| compound | symmetry | case | method | result | measured |
|---|---|---|---|---|---|
| Ge$_3$SeS$_5$ | R3, rhombohedral | - | r²SCAN+D3(BJ) | theoretical density 4.178 g/cm^3; mean distance to the closest neighbouring atom 2.410 Å; a-axis length 5.951 Å; c 17.77 Å; mean distance between the germanium site and the 6 closest atoms 2.427 Å | - |
| CdHgV$_2$O$_6$ | P1, triclinic | ordering with P1 symmetry, 50% of pairs unlike | GGA-PBEsol | theoretical density 4.612 g/cm^3; mean distance to the closest neighbouring atom 1.812 Å; a-axis length 5.576 Å; b-axis length 7.193 Å; c 9.869 Å | - |
| Li$_2$SnTe$_3$ | Cc, monoclinic | - | HSE | theoretical density 4.375 g/cm^3; mean distance to the closest neighbouring atom 2.732 Å; a-axis length 7.761 Å; b-axis length 13.71 Å; c 7.694 Å; interaxial angle β in the conventional cell 107.1 ° | - |
| CaCo$_2$P$_2$ | I4/mmm, tetragonal | - | GGA-PBEsol | theoretical density 5.368 g/cm^3; mean distance to the closest neighbouring atom 2.360 Å; a-axis length 3.800 Å; c 9.422 Å; mean distance between the calcium site and the 16 closest atoms 2.989 Å | a = 3.858, c = 9.593 Å |
| U3Si2B2 | I4/mmm | - | GGA-PBEsol | theoretical density 11.91 g/cm^3; mean distance to the closest neighbouring atom 2.179 Å; a-axis length 3.641 Å; c 16.66 Å; average distance from the B site to its first coordination shell 1.974 Å | - |
| MnCo$_2$Al | P4$_2$/mmc, tetragonal | - | r²SCAN | theoretical density 7.260 g/cm^3; mean distance to the closest neighbouring atom 2.453 Å; a-axis length 5.677 Å; c 5.671 Å | - |
| SnBiTe$_3$ | P2$_1$/m, monoclinic | - | r²SCAN+rVV10 | theoretical density 7.078 g/cm^3; mean distance to the closest neighbouring atom 3.019 Å; a-axis length 7.525 Å; b-axis length 4.329 Å; c 10.61 Å; interaxial angle β in the conventional cell 105.3 ° | - |
| Na$_2$MnF$_6$ | P$\bar{3}$1m, trigonal | (10$\bar{1}$0)-layered antiferromagnetic order | r²SCAN | theoretical density 3.238 g/cm^3; mean distance to the closest neighbouring atom 1.917 Å | - |